How well do first-principles methods describe RhO2F6 (P-1)?

### Volume
| source | value | notes |
|---|---|---|
| expt. | 12.90 Å³/atom | diffraction |
| rVV10 | 13.44 Å³/atom | calculated |
| MACE-MPA-0+D3(BJ) (machine-learned potential) | 15.99 Å³/atom | calculated |